* CrKSe2 (R-3m, No. 166), (0001) biaxial strain, ε = +0.5%: PW91 magnetization M 0.8 μ_B/atom [lab value: unstrained CrKSe2 (R-3m): saturation moment per atom = 0.6825 μB (in a saturating field, 2 K, vibrating-sample magnetometry)]
* wurtzite GaN, (0001) biaxial strain, ε = +1%: GFN1-xTB (tight binding) E_strained − E_unstrained 1.710 meV atom⁻¹, mean biaxial stress (tension positive) 2.090 GPa
* Zn4Te2SSe (Amm2, No. 38): DFT (PBEsol) volume 24 A^3/atom
* TiHfPb2O6 (Amm2, No. 38): SevenNet-l3i5 (machine-learned potential) lowest q = 0 optical phonon frequency ν_opt (minus sign if imaginary) -47.18 cm^-1
* InF3 (Pm-3m): vdW-DF2 computed minimum direct energy gap 3.318 eV [lab value: InF3 (R-3c): band gap = 8.2 eV]
* NaHF2 (R-3m, No. 166), -2.4% uniaxial deformation along [0001]: DFT (PBEsol) lowest q = 0 optical phonon frequency ν_opt (minus sign if imaginary) 155.3 cm^-1, ⟨ε∞⟩ 1.723
* Mg6CdZnO8 (C2/m), +0.75% uniaxial strain along [100]: MACE-MPA-0 (machine-learned potential) E_strained − E_unstrained 0.448 meV atom⁻¹, σ_uniaxial (tensile > 0) 1.879 GPa
* Ga5SbP6 (P3m1, No. 156): PET-OMat-S (machine-learned potential) E_f -0.2 eV/atom
* ZnFe4B4Si (Cmmm, No. 65), non-spin-polarized: DFT (PBEsol) DOS within ~0.2 eV of EF 0.611 states/eV per atom, total energy with respect to the ferromagnetically initialised solution 19.84 meV per Fe atom
* NiCo2FeB4 (Pm, No. 6), at a pressure of 16 GPa: DFT-LDA maximum atom-resolved spin moment 0.000 μ_B
* Zr2LaNaO6 (I-42m, No. 121), (001) biaxial strain, ε = +2%: PET-MAD-S 1.6+D3(BJ) (machine-learned potential) E_strained − E_unstrained 9.572 meV atom⁻¹, mean biaxial stress (tension positive) 5.520 GPa
* tetragonal GeO2: DFT-LDA (remark: without LO-TO splitting) highest Γ-point phonon frequency 838 cm^-1 [lab value: highest zone-centre phonon = 870 cm⁻¹ (rutile, single crystal, nonpolarized backscattering Raman)]